{"compound": "C49 TiSi2", "space_group": "Cmcm", "system": "(001) surface, 3.6 Å film", "method": "DFT (LDA)", "calculated band gap [eV]": 0.00, "experiment": "bulk TiSi2 (C49, Cmcm): band gap 0 eV (metallic, no gap)"}
{"compound": "ZnSnO₃", "space_group": "C2/m", "method": "hybrid DFT (HSE06)", "calculated band gap [eV]": 3.21, "experiment": "ZnSnO3 (R-3): optical gap 3.7 eV (at an unstated temperature, by optical absorption)"}
{"compound": "SrCaBr₄", "space_group": "R3̄m", "method": "HSE06@PBE", "calculated band gap [eV]": 5.07}
{"compound": "Mg5ZnO6", "space_group": "Cmmm", "system": "(010) surface, 12.7 Å film", "method": "hybrid DFT (HSE06)", "calculated band gap [eV]": 3.93}
{"compound": "GaAl3P3As", "space_group": "Cm", "method": "HSE06@PBE", "calculated band gap [eV]": 2.07}
{"compound": "(010) Nb₂O₅ surface", "space_group": "Pmmn", "system": "12.9 Å slab", "method": "DFT (PBEsol)", "calculated band gap [eV]": 1.39, "experiment": "bulk Nb2O5 (phase not stated): band gap 3.48 eV"}
{"compound": "InAlS₃", "space_group": "Cm", "method": "hybrid DFT (HSE06)", "calculated band gap [eV]": 1.87}
{"compound": "spinel Y2MgS4", "space_group": "Fd-3m", "method": "hybrid DFT (HSE06)", "calculated band gap [eV]": 2.78, "experiment": "Y2MgS4 (phase not stated): band gap 2.38 eV (monoclinic)"}
{"compound": "Ga₄AlP₅", "system": "film with its surfaces parallel to the (100) planes, thickness ≈ 9 Å, indexed as {310} in the underlying cubic cell, In substituted for the outermost Ga", "method": "GLLB-SC", "calculated band gap [eV]": 2.33}
{"compound": "ZnHgCd₂Te₄", "space_group": "C2", "method": "DFT (PBEsol)", "calculated band gap [eV]": 0.37}
{"compound": "K₃NaBa₂Sn₂O₈", "space_group": "P1", "method": "LAK", "calculated band gap [eV]": 2.12}
{"compound": "PbSnO₂", "space_group": "P4mm", "system": "ultrathin sheet, 3-layer", "method": "HSE06@PBE", "calculated band gap [eV]": 0.94}
{"compound": "ZnSiN₂", "space_group": "P3m1", "method": "HSE06@PBE", "calculated band gap [eV]": 2.25}
{"compound": "(112̄0) 2H-LiNbS₂ surface", "system": "8.3 Å slab", "method": "DFT (PBEsol)", "remark": "doubtful: the gap is so narrow that the bands may be crossed or inverted", "calculated band gap [eV]": 0.04}
{"compound": "SnPtTe₄", "system": "film with its surfaces parallel to the (110) planes, thickness ≈ 11 Å, indexed as {100} in the underlying cubic cell, Zr substituted for the outermost Pt", "method": "hybrid DFT (HSE06)", "calculated band gap [eV]": 0.43}
{"compound": "VCr", "space_group": "Pm3̄m", "method": "DFT (PBEsol)", "calculated band gap [eV]": 0.00}
{"compound": "(100) theta-Al₂O₃ surface", "system": "17.4 Å slab", "method": "PBE0@PBE", "calculated band gap [eV]": 6.77, "experiment": "bulk Al2O3 (θ, C2/m): band gap 7.4 eV"}
{"compound": "(112̄0) In₂PSb surface", "space_group": "P3m1", "system": "4.4 Å slab", "method": "DFT (PBEsol)", "calculated band gap [eV]": 1.56}
{"compound": "WTiC₂", "system": "film with its surfaces parallel to the (112̄0) planes, roughly 8 Å in thickness, corresponding to a {110} face of the cubic parent", "method": "SCAN", "calculated band gap [eV]": 0.00}
{"compound": "(0001) Ni₂In₃ surface", "space_group": "P3̄m1", "system": "5.4 Å slab", "method": "DFT (PBEsol)", "calculated band gap [eV]": 0.00}
{"compound": "Ta₂C", "system": "film with its surfaces parallel to the (112̄0) planes, approx. thickness 8 Å, Zr instead of the outermost Ta", "method": "DFT (r2SCAN)", "calculated band gap [eV]": 0.00}
{"compound": "4H-GaSe", "system": "ultrathin sheet, 1-layer slab", "method": "vdW-DF2", "calculated band gap [eV]": 2.02, "experiment": "GaSe (P63mc): band gap 2.3 eV (film, 3 layers, 77 K, scanning tunnelling spectroscopy)"}
{"compound": "Mg2BiSb3O12", "space_group": "Cmm2", "method": "r2SCAN+D3(BJ)", "calculated band gap [eV]": 1.23}
{"compound": "TiO2", "space_group": "Pnma", "system": "(001) surface, 18.1 Å film", "method": "DFT (PBE)", "calculated band gap [eV]": 2.50, "experiment": "bulk TiO2 (phase not stated): band gap 3.2 eV"}
{"compound": "Al₂TeSe", "space_group": "R3m", "method": "hybrid DFT (HSE06)", "calculated band gap [eV]": 1.62}
{"compound": "InAlP₂", "space_group": "Cm", "method": "DFT (PBE)", "calculated band gap [eV]": 1.40, "experiment": "In0.5Al0.5P (zincblende random alloy, F-43m): smallest direct gap 2.6 eV (film, low-temperature optical absorption)"}
{"compound": "(111) antifluorite Li₂Se surface", "space_group": "Fm3̄m", "system": "13.7 Å slab", "method": "DFT (r2SCAN)", "calculated band gap [eV]": 3.75}
{"compound": "KBiS₂", "space_group": "P4/mmm", "method": "DFT (PBEsol)", "calculated band gap [eV]": 0.00, "experiment": "KBiS2 (R-3m): band gap 1.55 eV (powder, diffuse reflectance)"}
{"compound": "(110) GaP surface", "system": "7.7 Å slab", "method": "DFT (PBE)", "calculated band gap [eV]": 1.21, "experiment": "bulk GaP (F-43m): band gap 2.26 eV (300 K)"}
{"compound": "(010) InAlN₂ surface", "space_group": "Pna2₁", "system": "13.3 Å slab", "method": "DFT (PBEsol)", "calculated band gap [eV]": 1.32, "experiment": "Al0.5In0.5N (alloy, wurtzite, P63mc): optical gap 2.56 eV (film, sputtered on sapphire, degenerate n-type 10^20-10^21 cm-3, Burstein-Moss shifted)"}
{"compound": "Mg₂ZnO₃", "space_group": "Immm", "method": "HSE06@PBE", "calculated band gap [eV]": 4.76}
{"compound": "(101̄0) hexagonal-diamond Ge surface", "space_group": "P6₃/mmc", "system": "H-capped slab of thickness 10.4 Å", "method": "DFT (PBE)", "calculated band gap [eV]": 0.82}